Simulation summary

formula & symmetry & case & functional & theoretical electronic band gap [eV] & experimental value \\
\hline
α-LiFeO2-type LiInO$_2$ & - & (001) plane strained biaxially by +3.6%, remaining dimensions unchanged & WC & 1.8 & unstrained LiInO2 (tetragonal, I41/amd): band gap 4.0 eV (powder, UV-vis diffuse reflectance) \\
Pb3Cd2Se5 & C2/m & - & PBEsol & 0.3 & - \\
SiO2 & P3221 & at 9 GPa & MS2 & 6.7 & SiO2 (P3121) at ambient pressure: band gap 8.6 eV (XPS valence edge plus core-level electron energy loss onset) \\
2H-WS$_2$ & - & - & PBEsol & 1.0 & band gap 1.3 eV (single crystal, p-type) \\
InAl$_2$As$_3$ & P3m1 & - & GW (G₀W₀@PBE) & 1.6 & - \\
hexagonal La$_2$O$_3$ & - & (11-20) biaxial strain, ε = -1.5% & HSE06 & 5.3 & unstrained La2O3 (P-3m1): band gap 5.7 eV \\
TiIrAl & P3m1 & - & PBEsol & 0.0 & - \\
rock-salt InN & Fm-3m & - & HSE06 & 0.9 & InN (P63mc): band gap 0.7 eV (photoluminescence) \\
Ga$_4$PAs$_3$ & P-43m & at the lattice parameters of In$_4$PAs$_3$ & HSE06+D3(BJ) & 0.2 & Ga4PAs3 (alloy, F-43m): band gap 1.72 eV (film, photoluminescence) \\
Ga$_3$AlAs$_4$ & P3m1 & +1.5% axial strain in the [0001] direction & GW (G₀W₀@PBE) & 1.3 & Ga0.75Al0.25As (alloy, F-43m): band gap 1.81 eV (film, 300 K, direct, reflectivity) \\
CoSe & P6$_3$/mmc & - & PBE & 0.0 & - \\
SnP$_3$ & R-3m & pressure: 2 GPa & r²SCAN & 0.0 & - \\
Ba3GeSe4 & Pm-3m & - & PBE0 & 2.1 & - \\
MgZnTe$_2$ & P-4m2 & - & PBE & 1.5 & - \\
ScMn$_2$AlC & P4/mmm & opposite spins on successive (110) layers & LDA & 0.0 & - \\
Sn$_2$CSiO$_8$ & C2 & (100) biaxial strain, ε = +1% & mBJ & 4.4 & - \\